According to GGA-PBE, W₂MoSi₆ (space group C222) (remark: doubtful: it includes the strain energy of another functional's geometry) has a formation energy of -0.3 eV/atom.

According to PET-MAD-S 1.6 (machine-learned potential), Sn₃Ge₂C₃ (space group Cmm2) has a formation energy of 0.7 eV/atom.

At the SevenNet-l3i5 (machine-learned potential) level, a sheet of SnBiSbTe4 (space group R3m) (1 layer) (remark: doubtful: it includes the strain energy of another functional's geometry) shows a formation energy of -0.2 eV/atom.

At the r2SCAN+rVV10 level, IrNiSi (space group P-62m) (remark: doubtful: it includes the strain energy of another functional's geometry) shows a formation energy of -0.5 eV/atom.

According to SevenNet-l3i5 (machine-learned potential), ordered Ti₀.₅Zr₀.₅O₂ (space group P2₁) has a formation energy of -3.1 eV/atom. In experiments on ZrTiO4 (alloy, Pbcn), the formation enthalpy is -2024 kJ/mol (298.15 K, oxide-melt solution calorimetry).

According to vdW-DF2, TiAlGa₂O₆ (space group R3) (remark: doubtful: it includes the strain energy of another functional's geometry) has a formation energy of -2.6 eV/atom.

According to r2SCAN+rVV10, TaVO₅ (space group P2₁/m) (remark: doubtful: it includes the strain energy of another functional's geometry) has a formation energy of -2.8 eV/atom.

According to GGA-PBEsol, MgZrSb2 (space group R-3m) has a formation energy of -0.4 eV/atom.

At the GGA-PBEsol level, TiVNb₂O₈ (space group C222) shows a formation energy of -2.7 eV/atom.

According to GGA-PBEsol, CdZnSSe (space group R3m) has a formation energy of -0.6 eV/atom.

At the rev-vdW-DF2 level, AlSe (space group C2/m) shows a formation energy of -0.7 eV/atom.

According to GGA-PBEsol, FeCoNi (space group I4mm) has a formation energy of 0.0 eV/atom.

At the GGA-PBEsol level, Na₅CuSb₂ (space group R-3m) shows a formation energy of -0.3 eV/atom.

At the GGA-PBE level, NiAs-type TiS shows a formation energy of -1.4 eV/atom. As measured, it has a formation enthalpy of -282.1 kJ/mol (298.15 K).

According to GGA-PBEsol, La2OS2 (space group Pnma) has a formation energy of -2.7 eV/atom.

According to LAK, ordered AlP₀.₅As₀.₅ (space group R3m) (remark: doubtful: it includes the strain energy of another functional's geometry) has a formation energy of -0.7 eV/atom.